With SevenNet-0 (machine-learned potential), we obtain for proustite Ag3AsS3 (remark: doubtful: it relaxed to a cell whose proportions differ from the given one's by over 8%) a volume of 23 Å³/atom. In the lab, it shows a volume of 20.83 Å³/atom (35 K, diffraction).
Calculations on C1 Sn1 (No. 194) with rev-vdW-DF2 yield a volume of 21 Å³/atom.
Calculations on Fe1 Ni4 Pd2 Pt1 (No. 25) (biaxial ε∥ = -0.5%, (010) plane) with PBEsol yield a volume of 12 Å³/atom.
Calculations on ordered HgS0.625Se0.375 (No. 156) with PBEsol yield a volume of 27 Å³/atom.
Calculations on WMoSi4 (Cmmm) with PET-OMat-S (machine-learned potential) yield a volume of 14 Å³/atom.
With LDA, we obtain for NiAs-type MoN (No. 194) a volume of 10 Å³/atom. In experiments on MoN (P63mc), the volume is 10.01 Å³/atom (diffraction).
Calculations on LiCrF4 (I41/amd) with PBE yield a volume of 11 Å³/atom.
Calculations on HgTe (P63mc) with PBE+D3 yield a volume of 36 Å³/atom. As measured, HgTe (F-43m) has a volume of 33.70 Å³/atom (diffraction).
Calculations on Al1 Sc3 (No. 194) with PBEsol yield a volume of 21 Å³/atom.
Calculations on Li1 S2 V1 (No. 12) with PET-OMat-S (machine-learned potential) yield a volume of 15 Å³/atom. In experiments on Li1 S2 V1 (P-3m1), the volume is 15.19 Å³/atom (diffraction).
With PBEsol, we obtain for Ge1 O1 V2 (No. 65) a volume of 12 Å³/atom.
Calculations on C3 Cr1 Eu1 (No. 51) with PBE+U yield a volume of 15 Å³/atom.